InTe (I4/mcm): calculated and measured properties

Bulk modulus: calculated: LDA 29.98 GPa; PBEsol 26.22 GPa | experiment: 28.7 GPa (high-pressure diffraction)